Task: estimate the vdW-DF-cx result for In1 Sb3 Se2 Te4 (space group Cm).
Answer: V/N 30.7 Å3/atom

Q: What does vdW-DF-cx give for CdZnSSe (space group R3m)?
A: The electron effective mass is 0.11 m_0.

Q: What does PBE give for CsCl-type RhMg (space group Pm-3m)?
A: The mean density of states in a window of roughly ±0.2 eV centred on EF is 0.626 states/eV per atom, the average vF is 5.975 10⁵ m/s, the directionally averaged bare plasma frequency is 6.810 eV and the orientation-averaged ρλ product is 7.900 10⁻¹⁶ Ω m².

Q: What does PBEsol give for Ba1 Mn1 Sb2 (space group I4/mmm) (+2.4% biaxial strain parallel to (100))?
A: The maximum spin magnetic moment on a single atom is 3.661 μB, the strain energy is 7.665 meV per atom and the mean biaxial stress (tension positive) is 1.815 GPa.
As measured, Ba1 Mn1 Sb2 (I4/mmm) has an ordered moment of 3.95 μB (for Mn, at 4 K, by neutron diffraction, on a single crystal).

Q: What does MACE-MPA-0 (machine-learned potential) give for manganese(II) selenide (space group Fm-3m) (remark: not the ground state)?
A: The polycrystalline P-wave velocity is 4.211 km s⁻¹, the polycrystalline transverse sound velocity is 2.334 km s⁻¹ and the elastic Debye temperature θD is 284.7 K.
Experimentally, MnSe (Fm-3m) has a Debye temperature of 360 K (cubic).

Q: What does HSE06@PBE give for In3GaSe4 (space group P3m1) (+2% biaxial strain in the (10-10) plane)?
A: The theoretical Eg is 0.90 eV.

Q: What does PBE give for Ti2Ga6C (space group Fm-3m) (remark: doubtful: it includes the strain energy of another functional's geometry)?
A: The E_f is 0.28 eV per atom.

Q: What does LDA give for Ga1 In1 N1 Sb1 (space group P3m1) (+0.5% biaxial strain parallel to (0001))?
A: The mean density of states in a window of roughly ±0.2 eV centred on EF is 0.210 states/eV per atom.

Task: estimate the HSE06@PBE result for Be2 Cl1 N2 Y1 (space group P-6m2) (-0.8% biaxial strain parallel to (0001)).
Answer: theoretical smallest valence-to-conduction band gap at the same k-point 2.880 eV

Task: estimate the PBEsol result for Cd2 Pb1 S2 Se1 (space group P3m1) (remark: doubtful).
Answer: hole eff. mass (directional harmonic avg.) 1.200 m_0

Task: estimate the rev-vdW-DF2 result for Br1 Cl3 Ni2 (space group C2/m) (+1% biaxial strain parallel to (001)).
Answer: longest Ni bond length in the first coordination shell 2.517 Å and out-of-plane strain ε⊥ for the (001) orientation -0.722 %

Q: What does PBEsol give for Nb1 Ni6 V1 (space group C2/m) (+2% strain along [001], no Poisson relaxation)?
A: The mean density of states in a window of roughly ±0.2 eV centred on EF is 0.544 states/eV per atom, the strain energy is 4.324 meV per atom and the axial stress under uniaxial loading (tensile positive) is 6.105 GPa.

Task: estimate the MACE-MPA-0 (machine-learned potential) result for Hf1 Nb2 O8 Zr1 (space group Pmm2).
Answer: V/N 11.2 Å3/atom

Q: What does r2SCAN give for Mo1 Nb1 S4 (space group P-6m2)?
A: The mean density of states in a window of roughly ±0.2 eV centred on EF is 0.416 states/eV per atom.

Task: estimate the PET-MAD-S 1.6+D3(BJ) (machine-learned potential) result for Ba3 O9 Ti2 Zr1 (space group P-3m1) (+4.5% shear deformation between [0001] and [1-100]).
Answer: strain energy 9.275 meV per atom and shearing stress (τ) 5.034 GPa

Task: estimate the PBE+D3(BJ) result for zinc silicon nitride (space group P-6m2).
Answer: mean density of states in a window of roughly ±0.2 eV centred on EF 0.273 states/eV per atom and average vF 5.004 10⁵ m/s

Q: What does r²SCAN+rVV10 give for Ag1 I1 O4 (space group I-42m)?
A: The hole eff. mass (directional harmonic avg.) is 1.916 m_0.

Q: What does PBEsol give for a nanosheet of Ge1 Sb2 Se2 Te2 (remark: doubtful)?
A: The electron affinity (EA) is 4.67 eV.

Task: estimate the PBEsol result for As2 In3 N1 (space group I-4m2).
Answer: mass density 6.044 g/cm³, average distance from each atom to its closest neighbor 2.430 Å, unit-cell parameter a 4.058 Å, lattice constant c 16.96 Å and avg. 1NN shell distance (In site) 2.430 Å

Q: What does r2SCAN give for F6 Mn1 Y1 (space group P4_2/mcm)?
A: The net spin moment is 0.50 μB per atom.

Q: What does PBEsol give for C1 Ti1 W1 (space group P3m1)?
A: The elastic Debye temperature θD is 485.9 K.

Q: What does PBEsol give for Fe2 Se1 Te1 (space group Pmmn)?
A: The net spin moment is 0.79 μB per atom.

Task: estimate the CHGNet 0.3.0+D3(BJ) (machine-learned potential) result for beta-tetrabromosilane.
Answer: V/N 31.1 Å3/atom
As measured, it has a volume of 33.91 Å³/atom (147 K, diffraction).

Task: estimate the r2SCAN result for zinc indium selenide (space group Aem2).
Answer: E_f -0.74 eV per atom

Q: What does PBEsol give for O6 Os1 Tc1 (space group P4/mmm)?
A: The V/N is 12.9 Å3/atom.

Task: estimate the PBE result for F1 V2 (space group Fmmm).
Answer: mean density of states in a window of roughly ±0.2 eV centred on EF 1.022 states/eV per atom and average vF 2.785 10⁵ m/s

Q: What does PBE give for Fe3 Mn1 Ni3 Pd1 (space group P4mm) (-0.5% strain applied along the [110] axis)?
A: The unit-cell parameter a is 2.616 Å, the lattice constant c is 14.29 Å, the mass density is 8.579 g/cm³, the average distance from each atom to its closest neighbor is 2.530 Å, the d_min(Pd–first shell) is 2.616 Å and the longest Pd bond length in the first coordination shell is 2.742 Å.

Task: estimate the HSE06+D3(BJ)-ATM result for PtSb2 (space group Pa-3) (on the lattice of PtBi2).
Answer: theoretical Eg 0.00 eV
Measurements on unstrained PtSb2 (pyrite, Pa-3) find a band gap of 0.11 eV (little temperature dependence up to room temperature).

Q: What does PBE give for beta′-AuZn?
A: The mean density of states in a window of roughly ±0.2 eV centred on EF is 0.245 states/eV per atom, the average vF is 14.52 10⁵ m/s, the directionally averaged bare plasma frequency is 9.337 eV and the orientation-averaged ρλ product is 8.359 10⁻¹⁶ Ω m².

Q: What does SevenNet-0 (machine-learned potential) give for In3Al2As5 (space group Cm)?
A: The V/N is 27.0 Å3/atom.

Task: estimate the PBEsol result for Re4As6S3 (space group R3m) (-1% uniaxial strain along [11-20]).
Answer: strain energy 1.005 meV per atom and axial stress under uniaxial loading (tensile positive) -1.635 GPa

Task: estimate the LDA result for Ga4 I7 (space group R-3m).
Answer: hole eff. mass (directional harmonic avg.) 1.166 m_0